Computed values

According to r2SCAN, SiGe5N8 [No. 6] ((010) biaxial strain, ε = -0.75%) (remark: doubtful) has a hole mass (harmonic mean over directions) of 1.669 m_e.
At the PBEsol level, CoH [No. 225] shows an elastic Debye temperature of 722.9 K.
At the PBEsol level, rock-salt PbSe shows a shear modulus (Hill average) of 30.31 GPa, a Young's modulus (Hill average) of 76.56 GPa, an elastic constant C11 of 138.5 GPa, an elastic constant C12 of 11.55 GPa and an elastic constant C44 of 17.55 GPa. Experimentally, it has a shear modulus of 26.2 GPa (isotropic average of measured elastic constants), a Young's modulus of 64.3 GPa (polycrystal, PECS sintered, resonant ultrasound spectroscopy), a C11 of 123.7 GPa (300 K), a C12 of 19.3 GPa (300 K) and a C44 of 15.9 GPa (rock salt, 298 K).
At the SevenNet-0 (machine-learned potential) level, HfTiSiGe [Pm] shows a lowest optical phonon at the zone centre (negative if imaginary) of 89.30 cm⁻¹.
According to MACE-MPA-0 (machine-learned potential), CaC6 [No. 221] has a formation energy of 1.33 eV/atom.
At the r2SCAN level, 6H-SiC [P63mc] (started as P63mc (form 2)) shows a formation energy of -0.36 eV/atom. Experiment gives SiC (P63mc) a formation enthalpy of -65.2 kJ/mol, or -0.338 eV/atom (6H, 298 K).
At the MACE-MPA-0 (machine-learned potential) level, CaTa2O6 [P42/mnm] (remark: without LO-TO splitting) shows a highest zone-center phonon frequency of 865 cm-1.
According to PBE, InAl3N4 [P3m1] (on the lattice of GaAl3N4) has a static dielectric constant of 9.0.
At the LDA level, Pb2SbBr [No. 156] ((0001) biaxial strain, ε = +1.5%) shows a computed smallest direct gap of 0.679 eV.
According to PET-OMat-S (machine-learned potential), RbSr2AsBr2 [No. 187] (remark: without LO-TO splitting) has a highest zone-center phonon frequency of 178 cm-1.
At the PBE level, CaAg2ZrTe4 [Cmm2] shows a volume of 29.0 Å³/atom.
At the r2SCAN level, cubic TiO2 [No. 225] shows a volume of 9.2 Å³/atom. When TiO2 (P42/mnm) is measured, the volume is 10.41 Å³/atom (diffraction).